Computed values

Compound & Symmetry & Case & Method & Volume [Å³/atom] & experiment \\
\hline
RuO2 & P42/mnm & - & MACE-MPA-0 (machine-learned potential) & 11.0 & volume = 10.45 Å³/atom (diffraction) \\
cubic LiAg$_2$Sb & Fm$\bar{3}$m & - & PBEsol & 18.3 & - \\
cubic Zn$_4$VN$_4$ & P$\bar{4}$3m & under an applied pressure of 2.5 GPa & PET-OMat-S (machine-learned potential) & 11.8 & - \\
Ti6VC2N5 & R3m & +1.5% biaxial strain in the (0001) plane & GFN1-xTB (tight binding) & 9.2 & - \\
ZnGa2SiO6 & I4/m & - & LDA & 9.9 & - \\
In2GaAlO6 & P-6m2 & +1.6% uniaxial strain along [0001] & PBE & 11.7 & - \\
trigonal WMoS$_2$Te$_2$ & P3m1 & -1.5% equibiaxial strain in (0001) & SevenNet-0+D3(BJ) (machine-learned potential) & 19.8 & - \\
rock salt ZrN & Fm$\bar{3}$m & - & PBE & 12.1 & volume = 11.99 Å³/atom (diffraction) \\
rock-salt SrS & Fm-3m & - & SevenNet-l3i5+D3(BJ) (machine-learned potential) & 26.9 & volume = 27.14 Å³/atom (diffraction) \\
Zr2Nb3C2N3 & Cm & +1.5% uniaxial strain along [100] & PET-OMAD-S (machine-learned potential) & 11.4 & - \\
monoclinic WAsI & Pm & - & rev-vdW-DF2 & 23.4 & - \\
trigonal Zn$_6$SeTe$_5$ & P3m1 & +1% [1$\bar{1}$00] uniaxial strain & Stillinger-Weber (force field) & 27.5 & - \\
monoclinic CuAl$_7$ & C2/m & under an applied pressure of 3 GPa & EAM (force field) & 14.5 & - \\
trigonal YGaN$_2$ & P3m1 & - & revPBE & 15.6 & - \\
cubic Co$_3$O$_4$ & - & under an applied pressure of 8 GPa & MACE-MPA-0 (machine-learned potential) & 9.6 & Co3O4 (Fd-3m) at ambient pressure: volume = 9.43 Å³/atom (301 K, diffraction) \\
orthorhombic WMoO$_6$ & Imma & under an applied pressure of 2 GPa & PBEsol & 13.7 & - \\
AlCl3 & C2/m & - & PBE+D3 & 23.0 & volume = 22.09 Å³/atom (diffraction) \\
trigonal MgZnO$_2$ & P3m1 & - & MACE-MPA-0+D3(BJ) (machine-learned potential) & 9.7 & - \\
triclinic Hf$_3$NbN$_4$ & P$\bar{1}$ & C2/m site ordering, fraction of unlike pairs = 42% & PET-MAD-S 1.6 (machine-learned potential) & 11.5 & - \\
SnSe2 & Ibam & - & PBE+D3 & 33.2 & SnSe2 (P-3m1): volume = 25.73 Å³/atom (diffraction) \\
tetragonal WMoSe$_6$ & P4mm & - & WC & 33.0 & - \\
tetragonal ZrTi$_3$TaN$_5$ & I4mm & - & MACE-MPA-0 (machine-learned potential) & 10.5 & - \\
PdCoO$_2$ delafossite & - & +1.2% [11$\bar{2}$0] uniaxial strain & PET-OMAD-S (machine-learned potential) & 10.1 & - \\
cubic Ca$_3$In & Fm$\bar{3}$m & - & r2SCAN & 32.6 & - \\
hexagonal InAlCO & P6$_3$mc & - & PBE & 12.6 & - \\
monoclinic Ni$_4$SiGe$_3$ & Pm & - & LDA & 12.5 & - \\
LiLaPbP2 & Pmmm & -1.5% biaxial strain in the (001) plane & PBE & 21.7 & - \\
pyrochlore Y$_2$Mn$_2$O$_7$ & - & - & SevenNet-0 (machine-learned potential) & 11.5 & volume = 11.03 Å³/atom (diffraction) \\
hexagonal PbGe & P6$_3$mc & - & rSCAN & 31.7 & - \\
trigonal InGaP$_2$ & P3m1 & +0.8% equibiaxial strain in (0001) & PET-OMat-S (machine-learned potential) & 24.0 & - \\
A-Gd$_2$O$_3$ & - & - & r2SCAN & 14.2 & Gd2O3 (Ia-3): volume = 15.80 Å³/atom (293 K, diffraction) \\
PbSnF4 & C2221 & -1% biaxial strain in the (010) plane & PET-OMAD-S (machine-learned potential) & 17.2 & - \\